{"compound": "CaCdCu4O6", "space_group": "Pmm2", "system": "+3% biaxial strain in the (100) plane, other dimensions held", "method": "DFT (r2SCAN)", "remark": "without LO-TO splitting", "maximum zone-center phonon frequency (no LO-TO splitting) [cm⁻¹]": 594}
{"compound": "Sc3CoIn2", "space_group": "P4/mmm", "system": "+2.4% biaxial strain in the (110) plane, other dimensions held", "method": "DFT (r2SCAN)", "remark": "without LO-TO splitting", "maximum zone-center phonon frequency (no LO-TO splitting) [cm⁻¹]": 252}
{"compound": "B2 TiRu", "space_group": "Pm-3m, #221", "method": "DFT-PBEsol", "remark": "without LO-TO splitting", "maximum zone-center phonon frequency (no LO-TO splitting) [cm⁻¹]": 229}
{"compound": "1T-SnSe2", "system": "(0001) in-plane biaxial strain of -1.5%", "method": "rev-vdW-DF2", "remark": "without LO-TO splitting", "maximum zone-center phonon frequency (no LO-TO splitting) [cm⁻¹]": 244}
{"compound": "CuInO2", "space_group": "R-3m, #166", "system": "in the CuTlO2 lattice", "method": "hybrid DFT (HSE06)", "remark": "without LO-TO splitting", "maximum zone-center phonon frequency (no LO-TO splitting) [cm⁻¹]": 606, "measured": "unstrained CuInO2 (3-layer polytype, R-3m): highest zone-centre phonon 678 cm⁻¹ (powder, Raman)"}
{"compound": "CGe2Si5", "space_group": "I-42m, #121", "system": "[110]–[001] shear strain: +0.75%", "method": "hybrid DFT (HSE06)", "remark": "without LO-TO splitting", "maximum zone-center phonon frequency (no LO-TO splitting) [cm⁻¹]": 693}
{"compound": "TiPdGe", "space_group": "P-62m, #189", "system": "(0001) in-plane biaxial strain of +2.4%", "method": "DFT-PBEsol", "remark": "without LO-TO splitting", "maximum zone-center phonon frequency (no LO-TO splitting) [cm⁻¹]": 259}
{"compound": "Hf2GeS4Se2", "space_group": "Cm, #8", "method": "r²SCAN+D3(BJ)", "remark": "without LO-TO splitting", "maximum zone-center phonon frequency (no LO-TO splitting) [cm⁻¹]": 360}